1. Cd1 Cs1 Li1 Se2 in Cm, #8: PET-MAD-S 1.6 (machine-learned potential) transverse speed of sound in a polycrystal 1.683 km/s, elastic Debye temperature 181.0 K
2. 2H-PbI2: r²SCAN+rVV10 computed band gap 2.59 eV; vs lab value: band gap = 2.5 eV (earlier measurements by other methods)
3. Cs2AuH5 in I4mm, -1% biaxial strain in the (001) plane: HSE03 computed band gap 2.10 eV
4. Au1 K2 Li1 Te2 in C2/m, #12: PBEsol mean electron mass 0.83 m_e
5. CdHgS2 in R3m, +0.75% biaxial strain in the (10-10) plane: r²SCAN volume 25.9 Å³/atom
6. ordered Ag2Se0.5S0.5 in R-3m, #166: PBEsol density 7.898 g/cm³, mean distance to the nearest neighbour 2.623 Å, lattice constant a 4.293 Å, lattice constant c 42.87 Å, mean distance from the Ag site to its first shell of neighbours 2.758 Å; vs lab value: Ag2Se0.5S0.5 (aguilarite, P21/c): density = 7.586 g/cm³ (specific gravity of mineral)
7. Bi2MoO6 in I-42m: PBEsol+SOC (remark: doubtful) hole mass (harmonic mean over directions) 3.518 m_e
8. LaRhPdSbAs in P4/nmm: PBEsol energy of formation -0.99 eV/atom
9. Br3 Cl1 Cs2 Ge1 in Immm, #71, -2% isotropic strain within the (001) plane: SCAN+rVV10 mean electron mass 0.15 m_e
10. As2 Sb1 Sc4 Se1 in P2/m, #10: PET-OMat-S (machine-learned potential) shear modulus (Hill average) 46.48 GPa, Young's modulus (Hill average) 116.2 GPa, Poisson's ratio (Hill average) 0.250, longitudinal speed of sound in a polycrystal 5.261 km/s, transverse speed of sound in a polycrystal 3.039 km/s, elastic Debye temperature 359.1 K
11. Ba2CoNi3P8 in P-4m2: HSE06 (remark: doubtful: it includes the strain energy of another functional's geometry) energy of formation -0.67 eV/atom
12. Fe4 Rh5 Zn1 in P4/mmm, #123: LAK density of states within about 0.2 eV of the Fermi level 0.417 states/eV per atom, spin polarisation near the Fermi level -64.21 %, largest spin moment on one atom 3.453 μB
13. Br3 Ca1 In1 in Pnma, #62: PBEsol volume 31.6 Å³/atom
14. Au1 F4 Pt1 in C2/m, #12: LDA density of states within about 0.2 eV of the Fermi level 0.703 states/eV per atom
15. Ni1 Pt1 Ru1 Si3 in Pm, #6: TM density of states within about 0.4 eV of the Fermi level 0.293 states/eV per atom
16. Pb5 Pt2 in R-3m, #166: HISS+SOC density of states within about 0.2 eV of the Fermi level 0.446 states/eV per atom
17. tetragonal CaTiO3 in I4/mcm, -0.75% uniaxial strain along [110]: rigid-ion Morse (force field) energy relative to the unstrained cell 0.436 meV/atom, uniaxial stress, positive in tension -1.657 GPa
18. Hf2STe3 in C2/m, +3% biaxial strain in the (100) plane: rev-vdW-DF2 density of states within about 0.4 eV of the Fermi level 0.233 states/eV per atom, energy relative to the unstrained cell 13.41 meV/atom, mean in-plane stress, positive in tension 2.413 GPa
19. Br2 O4 Pb2 Sn1 Te1 in Amm2, #38, -2.4% isotropic strain within the (100) plane: HSE06 mean electron mass 0.31 m_e
20. Hf1 S3 Sn1 Te1 in P3m1, #156, constrained to the SnPtS3Te lattice: LAK computed band gap 0.00 eV
21. Bi2 Br1 Cl1 O8 Sb4 in I4/mmm, #139, constrained to the In2Sb4O8BrCl lattice: TASK mean electron mass 0.32 m_e
22. Ag1 C1 N1 in R3m, #160: HSE06+D3 (remark: doubtful: it relaxed to a cell whose proportions differ from the given one's by over 8%) computed band gap 4.69 eV
23. C2H5Cl in P21/c, #14: LDA computed band gap 5.19 eV
24. Ag1 Ir4 Ni3 in P-4m2, #115: MACE-MPA-0 (machine-learned potential) bulk modulus 243 GPa